Simulation summary

- WMoIrO9 (space group P4mm): rSCAN calculated E_g 0.00 eV
- Al2PSb (space group P-4m2), +2.4% uniaxial strain along [100]: GW (G0W0 from PBE) calculated E_g 1.09 eV
- ScSb3Se3Te3 (space group Cm), at 3 GPa: hybrid DFT (HSE06) calculated E_g 0.55 eV
- Mn3CdSe4 (space group P3m1): optB86b-vdW+U calculated E_g 0.74 eV
- AlB3N4 (space group Pmm2), at 1.5 GPa: HSE06@PBE calculated E_g 4.21 eV
- KF (space group Fm-3m), at 2.5 GPa: GW (G0W0 from PBE) calculated E_g 10.19 eV [experiment: KF (rocksalt, Fm-3m) at ambient pressure: band gap 10.9 eV (80 K, direct, Γ15(3/2)-Γ1 interband threshold, optical absorption)]
- TiO2 (space group Fd-3m): hybrid DFT (HSE06) calculated E_g 4.95 eV [experiment: TiO2 (phase not stated): band gap 3.2 eV (bulk)]
- Ga3PAs2 (space group I-4m2): GW (G0W0 from PBE) calculated E_g 1.37 eV
- SnTiBa2O6 (space group Fm-3m): DFT-PBE calculated E_g 2.70 eV
- NaLiNb2O6 (space group R3): HSE06@PBE calculated E_g 5.07 eV
- TlNbS3 (space group Pnma): HSE06@PBE calculated E_g 1.25 eV
- AlCl3 (space group C2/m): hybrid DFT (HSE06) calculated E_g 6.59 eV
- CoFeB2 (space group Pmn21): DFT (r2SCAN) calculated E_g 0.00 eV
- SnSiC2 (space group P3m1): HSE06@PBE calculated E_g 1.87 eV
- Al2PBr (space group R3m), on the lattice of Ga2PBr: GW (G0W0 from PBEsol) calculated E_g 1.18 eV
- W2S3Se, atomically thin sheet, +4% uniaxial strain along a shortest lattice vector, other dimensions held: GFN1-xTB (tight binding) calculated E_g 1.71 eV
- CuO (space group P42/mmc), -4.5% biaxial strain in the (001) plane, other dimensions held: optB86b-vdW calculated E_g 0.00 eV
- zinc blende BiGa (space group F-43m), -0.8% uniaxial strain along [001]: PBEsol+D3(BJ) calculated E_g 0.00 eV
- Cd2AsI (space group P3m1): PBEsol0 calculated E_g 0.98 eV
- TaAlLiP3 (space group Ama2), +4.5% shear strain between [001] and [010]: DFT (LDA) calculated E_g 0.00 eV
- Ru5Co (space group P-6m2), on the lattice of Ru5Ir: TPSS calculated E_g 0.00 eV
- AlScAs2 (space group Pnma): DFT-PBEsol calculated E_g 0.00 eV
- K2SnBr6 (space group P21/c), -1.5% biaxial strain in the (001) plane, other dimensions held: r2SCAN+rVV10 calculated E_g 2.16 eV
- EuGe2 (space group P6/mmm): DFT (LDA) calculated E_g 0.00 eV
- LuYO3 (space group P3m1), +2.4% uniaxial strain along [0001], other dimensions held: GW (G0W0 from PBE) (remark: doubtful: the result may have an error that comes from the set-up or the analysis) calculated E_g 4.44 eV
- Al2GaInN4 (space group P3m1): GLLB-SC calculated E_g 1.92 eV
- cubic HfO2 (space group Fm-3m): vdW-DF-cx+U calculated E_g 3.79 eV [experiment: HfO2 (phase not stated): band gap 5.55 eV]
- ZrTi2MoSi8 (space group C222): DFT (r2SCAN) calculated E_g 0.00 eV
- In2YN3 (space group C2/c): DFT (r2SCAN) calculated E_g 1.33 eV
- Zn4SSe2Te (space group Cm): HSE03 calculated E_g 1.87 eV
- InBr (space group Cmcm), +2% uniaxial strain along [100]: rev-vdW-DF2 calculated E_g 1.02 eV [experiment: unstrained InBr (Cmcm): band gap 2.13 eV (single crystal, 2 K, wavelength-modulated absorption)]
- 1T-SnSe2 (space group P-3m1), +1.2% biaxial strain in the (0001) plane: PBE0 calculated E_g 1.46 eV [experiment: unstrained SnSe2 (CdI2 type, P-3m1): band gap 1.03 eV (single crystal, 77 K, indirect, forbidden transitions, phonon energy ignored, optical absorption edge)]